Computed values

| Formula | Symmetry | Case | lab value | Method | Result |
|---|---|---|---|---|---|
| Mg2(CH2O2N)(BO3) | Ama2, orthorhombic | - | - | HSE06 | calculated smallest direct gap 6.12 eV |
| kappa-Ga2O3 | Pna21, orthorhombic | non-spin-polarized | Ga2O3 (ε (κ), Pna21): smallest direct gap = 5.0 eV | r²SCAN | calculated smallest direct gap 3.16 eV |
| La1 Na3 O12 Os2 Si2 | P21, monoclinic | - | - | HSE06 | calculated smallest direct gap 2.27 eV; theoretical density 5.50 g/cm3; formation energy ΔEcp relative to the most competing phases 67 meV atom⁻¹ |
| AlN | Fd-3 | - | AlN (F-43m): smallest direct gap = 5.93 eV (film, spectroscopic ellipsometry) | HSE06 | calculated smallest direct gap 4.17 eV |
| Cl2 Cu1 | I41/a, tetragonal | - | - | r²SCAN | calculated smallest direct gap 1.05 eV |
| YMgZnAlSe5 | P3m1 | - | - | optB86b-vdW | calculated smallest direct gap 0.51 eV |
| N1 Nb1 Se1 | Pmmn, orthorhombic | - | - | HSE06 | calculated smallest direct gap 0.05 eV; bandgap calculated with spin–orbit coupling (SOC) 0.00 eV |
| Fe1 O6 Ru1 Sr2 | P1, triclinic | - | - | HSE06 | calculated smallest direct gap 2.39 eV |
| Al1 In2 O4 | P-1, triclinic | - | - | r²SCAN | calculated smallest direct gap 0.29 eV |
| Ba5 O11 Ru2 | C2/c, monoclinic | - | - | HSE06 | calculated smallest direct gap 2.71 eV |
| Ag3 Cu1 S1 Te1 | P4332, cubic | - | - | HSE06+D3 | calculated smallest direct gap 0.76 eV; theoretical density 7.65 g/cm3 |
| O6 Tc1 Ti2 | Pnnm, orthorhombic | - | - | HSE06 | calculated smallest direct gap 2.69 eV |
| Cd1 Cu2 Se2 Si1 Te2 | Fmm2, orthorhombic | - | - | HSEsol | calculated smallest direct gap 1.18 eV; theoretical density 5.76 g/cm3; formation energy ΔEcp relative to the most competing phases 21 meV atom⁻¹ |
| CsFeSe2 | C2/c | - | - | r²SCAN | calculated smallest direct gap 1.42 eV |
| Ba3 O5 Ru1 | P4/mmm, tetragonal | - | - | r²SCAN | calculated smallest direct gap 0.66 eV |
| Be2ZrTiO6 | R-3 | - | - | HSE06 | calculated smallest direct gap 4.76 eV; bandgap calculated with spin–orbit coupling (SOC) 4.54 eV |
| Ca1 Na1 O6 Os1 Re1 | P21, monoclinic | - | - | HSE06 | calculated smallest direct gap 1.18 eV; theoretical density 7.90 g/cm3; formation energy ΔEcp relative to the most competing phases 127 meV atom⁻¹ |
| Au1 F13 Hg3 O1 Si2 | P1, triclinic | - | - | HSEsol | calculated smallest direct gap 2.69 eV; bandgap calculated with spin–orbit coupling (SOC) 2.38 eV; theoretical density 6.82 g/cm3; formation energy ΔEcp relative to the most competing phases 87 meV atom⁻¹ |
| B1 Cr2 In1 S6 | Pnma, orthorhombic | - | - | r2SCAN+rVV10 | calculated smallest direct gap 0.77 eV |
| Bi2 Sb1 Te6 Y1 | Pm, monoclinic | - | - | r2SCAN+rVV10 | calculated smallest direct gap 0.96 eV |
| Ag2 Cu2 O5 Se1 | P-1, triclinic | - | - | r2SCAN+rVV10 | calculated smallest direct gap 0.19 eV |
| Ca2ScNbO6 | P21/c | - | - | HSE06 | calculated smallest direct gap 4.91 eV |
| Hf3 Mo1 N6 | P-62m, hexagonal | - | - | r²SCAN | calculated smallest direct gap 1.13 eV |
| Ga1 La1 Mg2 O5 | P1, triclinic | - | - | r²SCAN | calculated smallest direct gap 4.07 eV |
| Ca4 N1 O4 Sc1 | I4/mmm, tetragonal | - | - | r2SCANh | calculated smallest direct gap 2.05 eV; theoretical density 3.57 g/cm3; formation energy ΔEcp relative to the most competing phases 72 meV atom⁻¹ |
| 6H-SiC | - | - | SiC (3C, F-43m): smallest direct gap = 5.8 eV (X5v-X1c critical point transition, assigned with band calculation, reflectivity) | HSE06 | calculated smallest direct gap 4.12 eV |
| Mn2 Mo1 O6 Zn1 | R3, rhombohedral | - | - | r2SCAN+U+rVV10 | calculated smallest direct gap 1.28 eV |
| Ba1 Cr1 Mo1 Te4 | Pmma, orthorhombic | - | - | r²SCAN | calculated smallest direct gap 0.58 eV |
| In1 N6 Ta3 | C2/m, monoclinic | - | - | r²SCAN | calculated smallest direct gap 1.05 eV |
| CuZnAlSe3 | C2221 | - | - | HSE06 | calculated smallest direct gap 2.20 eV |
| Fe1 Mg2 Mo2 O8 Sc1 | Pmma, orthorhombic | - | - | r2SCAN+U | calculated smallest direct gap 1.71 eV |
| La1 Te2 Tl1 | R-3m, rhombohedral | - | - | HSE06 | calculated smallest direct gap 2.18 eV; bandgap calculated with spin–orbit coupling (SOC) 1.23 eV |